SmCsGeSe4 in P2_12_12_1 was studied in DFT-r2SCAN, where its lattice constant a equals 6.802 Å, its lattice constant b equals 7.136 Å and its lattice constant c equals 18.549 Å. Measurements on it find a = 6.707, b = 7.067, c = 18.334 Å (298 K, diffraction, on the paper's own axes). Within optB86b-vdW, hexagonal close-packed thulium is found to have a bulk modulus of 48 GPa. When it is measured, the bulk modulus is 44.5 GPa (hcp, 300 K, adiabatic).